Simulation summary

| crystal | symmetry | case | method | remark | calculated E_gap [eV] | lab value |
|---|---|---|---|---|---|---|
| (100) Pb₄SnS₅ surface | C2/m, #12 | slab thickness = 12.0 Å | HISS+SOC | - | 1.4 | bulk Pb0.8Sn0.2S (alloy, Pnma): band gap = 1.22 eV (295 K, diffuse reflectance) |
| (110) MgMnAu₂ surface | P4/mmm, #123 | slab thickness = 6.8 Å | BLYP | - | 0.0 | - |
| (001) Zr₂N₂O surface | C2/m, #12 | slab thickness = 12.2 Å | r2SCAN+D3(BJ)-ATM | - | 2.3 | - |
| (010) WRuCu₂Al₆ surface | Amm2, #38 | slab thickness = 6.4 Å | DFT (PBEsol) | - | 0.0 | - |
| CaCdI4 | C2/m | sheet, 2 layers | HSEsol | - | 3.4 | - |
| CaSrZnBi₂ | Cmc2₁, #36 | - | hybrid DFT (HSE06) | - | 0.3 | - |
| Fe₂CoPt₃ | P2/m, #10 | - | hybrid DFT (HSE06) | - | 0.0 | - |
| C14 HfFe2 | P63/mmc | - | r2SCAN+rVV10 | - | 0.0 | - |
| NiAgSe₃ | C2/m, #12 | - | BEEF-vdW | - | 0.0 | - |
| (100) ScPt₂Si₂ surface | P4/nmm, #129 | slab thickness = 11.6 Å | hybrid DFT (HSE06) | - | 0.0 | - |
| ordered AlP₀.₄Sb₀.₆ | R3m, #160 | - | DFT (r2SCAN) | - | 0.8 | - |
| TiIr | - | film, in (010) orientation,, ~8 Å thick ({110} of the parent tetragonal lattice) | DFT (PBEsol) | - | 0.0 | - |
| Nb₃MoNi₂Cu₂ | P4mm, #99 | - | r2SCAN+rVV10 | - | 0.0 | - |
| (100) Y₄Ru₃Ni surface | I4/mmm, #139 | slab thickness = 4.7 Å | HISS | - | 0.0 | - |
| Tl₄ZrSe₄ | C2/m, #12 | ultrathin sheet, 1 ML | hybrid DFT (HSE06) | - | 1.8 | - |
| (110) Zr₂Pt₂GaBi surface | I-42d, #122 | slab thickness = 8.9 Å | hybrid DFT (HSE06) | - | 0.2 | - |
| (10-10) CaSn₂Te₃ surface | P-3m1, #164 | slab thickness = 15.4 Å | hybrid DFT (HSE06) | - | 1.1 | - |
| (100) BaMoO₄ surface | P2₁/m, #11 | slab thickness = 13.8 Å | hybrid DFT (HSE06) | - | 5.8 | bulk BaMoO4 (scheelite, I41/a): optical gap = 4.3 eV (powder, solid-state synthesis at 900 C, crystallite size 154 nm, UV-Vis absorption) |
| Tl2GeF6 | Fm-3m | (110) surface, 9.0 Å film | hybrid DFT (HSE06) | - | 5.9 | - |
| InGa4P5 | I-4m2 | (100) surface, 7.8 Å film | hybrid DFT (HSE06) | - | 1.8 | - |
| ilmenite-type ZnTiO3 | R-3 | - | HISS | - | 5.6 | band gap = 3.1 eV |
| Mg2RuIn | P63/mmc | (0001) surface, 16.7 Å film | DFT (r2SCAN) | - | 0.0 | - |
| Mn2RuSn | F-43m | (110) surface, 8.6 Å film | DFT (PBEsol) | doubtful | 0.0 | - |
| (100) RbAgO₂ surface | Cmcm, #63 | slab thickness = 7.0 Å | HISS | - | 2.9 | - |
| (100) HfCoPt₂ surface | I4/mmm, #139 | slab thickness = 7.8 Å | PBEsol+DMFT | - | 0.0 | - |
| MoRu3Si2 | - | (110) film, about 8 Å thick (on the ordered crystal's own axes), with Pt for the outermost Ru | hybrid DFT (HSE06) | - | 0.0 | - |
| BaCa₂Mg | - | film, in (110) orientation,, ~12 Å thick, indexed on the ordered crystal's axes, outermost Ca replaced by La | DFT (r2SCAN) | - | 0.0 | - |
| (110) MgPtPdAl surface | F-43m, #216 | slab thickness = 13.1 Å | HISS | - | 0.0 | - |
| Pb2HgSnTe3Se | Pm | - | hybrid DFT (HSE06) | doubtful: the cells may differ in a second way, such as a distortion that only some of them made, so their differences needn't come from the stated change | 0.3 | - |
| Ge₂SbTe₄ | C2/m, #12 | - | hybrid DFT (HSE06) | - | 0.0 | - |
| Zr₃Ti₃GaBi₂ | P-62m, #189 | - | PBEsol+DMFT | - | 0.0 | - |
| Zn2In2PNO2 | Pm | - | PBEsol+D3 | - | 0.0 | - |